formula; symmetry; system; method; remark; top zone-centre optical mode [1/cm]; measured
ZrP₂O₆F₂; P3̄m1, trigonal; -; r2SCAN+D3(BJ); without LO-TO splitting; 1156; -
Ba₂Cu₂CoO₂S₂; I4/mmm, tetragonal; -; PBEsol; without LO-TO splitting; 497; -
Zr₂TiPt₃GeSi₂; Imm2, orthorhombic; +0.75% shear, axes [010] and [001]; r2SCAN; without LO-TO splitting; 338; -
NiSnO₃; R3c, rhombohedral; -; rigid-ion Morse (force field); "not the ground state; without LO-TO splitting"; 797; -
Zr2Cu2Si2AsP; P4mm; -; PBEsol; without LO-TO splitting; 328; -
Rb₃CuI₂; Immm, orthorhombic; -; r2SCAN; without LO-TO splitting; 83; -
rock salt PbSe; -; -; PET-OMAD-S (machine-learned potential); without LO-TO splitting; 50; zone-centre TO phonon = 44 cm⁻¹ (300 K)
LuBrI2; P21/m; on the lattice of LaBrI2; r2SCAN+D3(BJ); without LO-TO splitting; 138; -
La₂Zn₂GeSn; P6̄m2, hexagonal; -; PET-OMat-S (machine-learned potential); without LO-TO splitting; 235; -
Rh2O3(II)-type Ga₂O₃; -; (100) biaxial strain, ε = +1%; r2SCAN; without LO-TO splitting; 721; unstrained Ga2O3 (β, C2/m): highest zone-centre phonon = 772 cm⁻¹ (298 K, Ag(10), highest Raman-active mode)
LaAuS2; Pnnm; -; PBEsol; without LO-TO splitting; 338; -
BN; Fmm2, orthorhombic; +5.4% shear, axes [001] and [010]; r2SCAN+rVV10; without LO-TO splitting; 1372; unstrained BN (hexagonal, AA' stacking, P63/mmc): highest zone-centre phonon = 1367 cm⁻¹ (infrared spectroscopy)
ZrSiC₂; P3m1, trigonal; -; r2SCAN; without LO-TO splitting; 784; -
CsLiMgO2; C2/m; -; PBEsol; without LO-TO splitting; 578; -
α-SnO; -; -; HSE06+D3(BJ); without LO-TO splitting; 497; -
NaZr2PTe2; R-3m; -; PBEsol; without LO-TO splitting; 365; -